* Ca$_{2}$Ni$_{3}$CuGa$_{4}$ in P$\bar{4}$m2, tetragonal, neutral Cu-on-Ni antisite (5-fold site), 30 atoms per supercell: HSE06 density of states within about 0.4 eV of the Fermi energy 0.410 states/eV per atom
* MgZrRhIn in F$\bar{4}$3m, cubic, (110)-oriented surface, 7.0 Å slab: LDA+SOC work function 4.0 eV
* OsTlO3 in R-3, neutral O vacancy, 40-atom cell: r2SCAN mean outward displacement of first-shell atoms from the defect site -0.264 angstrom, maximum host-atom displacement 0.521 angstrom
* Fe$_{3}$Co$_{2}$Ni$_{2}$ in R3m, rhombohedral, substitutional Pd impurity at the Ni site (site 2 of 2), 12.5% Pd doping: r2SCAN density of states within about 0.4 eV of the Fermi energy 0.906 states/eV per atom, spin polarization near the Fermi level -70.12 %, net μ$_{spin}$ per cell 53.82 Bohr magnetons, largest single-site spin moment (m$_{max}$) 2.909 Bohr magnetons
* ordered Mg$_{0.5}$Zn$_{1.5}$AgF$_{5}$ in Cm, monoclinic: r2SCAN formation energy referenced to the Cmcm phases of Mg$_{2}$AgF$_{5}$ and Zn$_{2}$AgF$_{5}$ 0.216 meV atom⁻¹
* GeSi13 in R3m, neutral Si vacancy (site 9 of 13), 42-atom cell: PBEsol (remark: doubtful: a label or description may not fit the structure that was computed) mean outward displacement of first-shell atoms from the defect site -0.566 angstrom, maximum host-atom displacement 1.933 angstrom
* WMo$_{2}$S$_{5}$Te in Cm, monoclinic, nanosheet, 2 ML: vdW-DF-cx (remark: doubtful) ionisation energy 4.4 eV
* Zr$_{3}$S$_{2}$Se$_{4}$, neutral S-on-Se antisite (site 2 of 2) in a sheet, 27 atoms per supercell: mBEEF ionisation energy 6.5 eV
* m-gallium telluride, substitutional In impurity at the Te site (site 3 of 3), substitution level 1/18: LDA (remark: doubtful: it includes the strain energy of another functional's geometry) substitution energy 2.4 eV
* MgZr3Ti2 in P4/mmm, (110) surface, 6.4 Å film: PBEsol work function 3.8 eV
* BaAu2Ga2 in I4/mmm: PBEsol density of states within about 0.4 eV of the Fermi energy 0.528 states/eV per atom
* gallium arsenate in C222$_{1}$, orthorhombic, (110)-oriented surface, 15.0 Å slab: PBEsol+D3(BJ) ionisation energy 8.4 eV
* CaHf$_{3}$N$_{4}$ in P6$_{3}$/mmc, hexagonal, substitutional Cd impurity at the Ca site, substitution level 1/6: HSE06 substitution energy 3.3 eV
* Ba$_{5}$Ta$_{4}$O$_{15}$ in P$\bar{3}$m1, trigonal: r2SCAN formation energy per atom -3.3 eV/atom
* PbSnSe$_{2}$ in P$\bar{1}$, triclinic, substitutional Bi impurity at the Se site (next to 2 Pb and 4 Sn), substitution level 1/12: MS-B86bl theoretical E$_{LUMO}$ − E$_{HOMO}$ 0.000 eV
* La3RhPt2In3 in P-62m, (10-10) surface, 19.9 Å film: r2SCAN+SOC work function 3.0 eV
* Sc$_{3}$NiZn$_{2}$ in P4/mmm, tetragonal, (101)-oriented surface, 12.3 Å slab: HSE06 density of states within about 0.2 eV of the Fermi energy 0.501 states/eV per atom
* TaNb$_{2}$Mo$_{13}$ in P4/mmm, tetragonal: MACE-MPA-0 (machine-learned potential) Voigt–Reuss–Hill shear modulus 106.2 GPa, E$_{Hill}$ 285.2 GPa, maximum zone-centre vibrational frequency of the computational cell 250.1 1/cm, formation energy referenced to the Pm$\bar{3}$m phases of Nb$_{3}$Mo$_{13}$ and Ta$_{3}$Mo$_{13}$ 0.254 meV atom⁻¹, VRH Poisson's ratio 0.343, longitudinal sound velocity v$_{l}$ (polycrystalline) 6.544 km/s
* KAuSe in Cmcm, orthorhombic: WC (remark: doubtful: it relaxed to a cell whose proportions differ from the given one's by over 8%) mean atomic volume 29 Å^3/atom; vs experiment: volume 29.27 Å³/atom (diffraction)
* CaFePN in P4/nmm, tetragonal: HSE06 density of states within about 0.2 eV of the Fermi energy 0.157 states/eV per atom
* SnSSe in C2/c, monoclinic, nanosheet, 2 ML: HSE06+D3 cleavage energy E$_{cl}$ 0.2 J/m²
* PdTl$_{2}$Br$_{2}$Cl$_{4}$ in I4/mmm, tetragonal: r2SCAN theoretical largest gap near E$_{F}$ 0.749 eV, theoretical E$_{LUMO}$ − E$_{HOMO}$ 0.749 eV
* chromium in Im$\bar{3}$m, cubic, Co at a substitutional site, 12.5% Co doping: vdW-DF-C09 (remark: doubtful) density of states within about 0.4 eV of the Fermi energy 0.749 states/eV per atom, spin polarization near the Fermi level 20.03 %, net μ$_{spin}$ per cell 2.657 Bohr magnetons, largest single-site spin moment (m$_{max}$) 1.061 Bohr magnetons
* NaMnBi in P4/nmm, neutral Mn interstitial, 24-atom cell, from the pure elements: PBEsol ΔE$_{f}$ 2.0 eV
* Y$_{2}$Fe$_{3}$Al in R$\bar{3}$m, rhombohedral, neutral interstitial O, 24 atoms per supercell: HSE12 density of states within about 0.4 eV of the Fermi energy 0.367 states/eV per atom, spin polarization near the Fermi level 4.14 %, net μ$_{spin}$ per cell 30.17 Bohr magnetons, largest single-site spin moment (m$_{max}$) 3.199 Bohr magnetons
* Y2TiPd9 in P4/mmm, neutral Pd vacancy (site 4 of 4), 24-atom cell: HSE06 density of states within about 0.4 eV of the Fermi energy 0.236 states/eV per atom
* CmCl3 in P63/m, (10-10) surface, 19.1 Å film: PBEsol surface energy σ 0.1 J/m²
* BaPdAs, (11$\bar{2}$0)-cut slab, about 9 Å thick, with platinum in place of the outermost palladium: PBEsol nearest-neighbor distance averaged over all atoms 2.695 angstrom, separation of the outermost nuclei along the surface normal 6.700 angstrom, shortest interatomic distance between a substituted site and the remainder of the film 2.399 angstrom
* Hf$_{4}$SnC$_{2}$As in P$\bar{6}$m2, hexagonal, neutral Sn self-interstitial, 32 atoms per supercell: r2SCAN (remark: doubtful: the average over energy may be far from the value at the Fermi level itself, and can even change the other way) density of states within about 0.4 eV of the Fermi energy 0.329 states/eV per atom
* In$_{5}$AlP$_{5}$Sb in P3m1, trigonal, neutral In-on-P antisite (site 2 of 5), 48-atom supercell, elemental reference states: PBEsol ΔE$_{f}$ 2.5 eV
* Pd$_{3}$Ni in C2/m, monoclinic, substitutional Fe impurity at the Ni site, substitution level 1/8: PBEsol density of states within about 0.4 eV of the Fermi energy 1.464 states/eV per atom, spin polarization near the Fermi level -38.32 %, net μ$_{spin}$ per cell 15.85 Bohr magnetons, largest single-site spin moment (m$_{max}$) 3.280 Bohr magnetons
* ordered Mg$_{0.5}$Zn$_{0.5}$Ga$_{2}$O$_{4}$ in C2/m, monoclinic, neutral O vacancy (next to 3 Ga and 1 Zn), 28-atom supercell, elemental reference states: SevenNet-0 (machine-learned potential) ΔE$_{f}$ 4.7 eV